First-principles data

NiTcF6 (R-3) was studied in r²SCAN+U, where its V/N equals 12.4 Å^3/atom.
BaMgMnBi$_2$ (P$\bar{3}$m1) was studied in DFT (r2SCAN), where its crystallographic density D$_x$ equals 6.33 g cm⁻³, its E$_{compound}$ − E$_{competing}$ phases equals 28 meV per atom and its cohesive energy (E$_{coh}$) equals 2.95 eV atom⁻¹.
Ag$_2$PdCl$_4$ (Cmce) was studied in hybrid DFT (HSE06), where its calculated minimum direct band gap equals 2.66 eV, its crystallographic density D$_x$ equals 4.46 g cm⁻³ and its E$_{compound}$ − E$_{competing}$ phases equals -1 meV per atom.
Within hybrid DFT (HSE06), KAs(N3) (P-42m) is found to have a calculated E$_g$ of 3.98 eV.
CsTaF$_6$ (R$\bar{3}$) was studied in hybrid DFT (HSE06), where its calculated minimum direct band gap equals 8.71 eV.
Within HSEsol, Sr$_3$AsCl$_3$ (Pm$\bar{3}$m) is found to have a magnetic moment per atom of 0.00 μ_B/atom.
Within DFT (r2SCAN), O3-NaTiO$_2$ (R$\bar{3}$m) is found to have a crystallographic density D$_x$ of 4.02 g cm⁻³, an E$_{compound}$ − E$_{competing}$ phases of -5 meV per atom and a cohesive energy (E$_{coh}$) of 5.56 eV atom⁻¹.
Rh$_4$Bi$_3$Sb (Pm) was studied in DFT (r2SCAN), where its formation energy from the elements equals -0.26 eV atom⁻¹.
Ti$_3$Mo$_2$Os$_3$ (R3m) was studied in DFT (r2SCAN), where its magnetic moment per atom equals 0.00 μ_B/atom.
Within GW (G0W0 from r²SCAN), Ra$_2$BaI$_6$ (I4/mmm) (start: r²SCAN) is found to have a calculated E$_g$ of 5.75 eV.
Within DFT-PBEsol, SmTlPb$_2$ (P4/mmm) is found to have a crystallographic density D$_x$ of 11.65 g cm⁻³ and a density of states at the Fermi level of 0.31 per eV per atom.
K$_4$ZnP$_2$ (R$\bar{3}$m) was studied in DD-r²SCANH with spin-orbit coupling, where its calculated E$_g$ equals 2.38 eV.
LaSe2 (P21/c) was studied in hybrid DFT (HSE06), where its calculated E$_g$ equals 0.74 eV. Measurements on LaSe2 (P21/c) find a band gap of 1.06 eV (film, optical transmission).
Within DFT (r2SCAN), Tl$_2$CdGeSe$_4$ (I$\bar{4}$2m) is found to have a crystallographic density D$_x$ of 6.77 g cm⁻³, an E$_{compound}$ − E$_{competing}$ phases of -7 meV per atom and a cohesive energy (E$_{coh}$) of 2.94 eV atom⁻¹. Experimentally, Tl2CdGeSe4 (I-42m) has a density of 6.995 g/cm³ (tetragonal, calculated from X-ray lattice parameters).
AgInS$_2$ (Pna2$_1$) was studied in DFT-PBE, where its magnetic moment per atom equals 0.00 μ_B/atom.
Pb$_4$SeBr$_6$ (Imm2) was studied in hybrid DFT (HSE06), where its calculated minimum direct band gap equals 2.75 eV. Experimentally, it has an optical gap of 1.6 eV (reflection spectra).